First-principles data

crystal & symmetry & measured & theory & volume [Å^3/atom] \\
\hline
CdCs$_3$I$_5$ & I4/mcm, tetragonal & - & r²SCAN+rVV10 & 46.9 \\
F$_3$Ge & P2$_1$, monoclinic & - & DFT (r2SCAN) & 14.5 \\
lead fluorochloride & P31m, trigonal & PbClF (P4/nmm): volume 20.32 Å³/atom (diffraction) & r²SCAN+rVV10 & 20.2 \\
CaGa$_3$ & Pm$\bar{3}$m, cubic & - & DFT (r2SCAN) & 19.7 \\
YAlSe3 & Pm & - & r²SCAN+rVV10 & 27.7 \\
PbAu2(CN)4 & I4/mmm & - & r²SCAN+rVV10 & 17.2 \\
IInSnTe & Pm, monoclinic & - & r²SCAN+rVV10 & 34.0 \\
Hf2Nb3Ag & P4/mmm & - & DFT (r2SCAN) & 19.2 \\
MgPtSi & Pnma & - & DFT (r2SCAN) & 16.0 \\
FH$_5$O$_2$ & C2, monoclinic & - & r²SCAN+rVV10 & 8.2 \\
CsCl-type GaRh & - & volume 13.55 Å³/atom (diffraction) & DFT (r2SCAN) & 13.5 \\
Ca$_3$F$_{16}$Li$_8$Mg & P4mm, tetragonal & - & DFT (r2SCAN) & 10.2 \\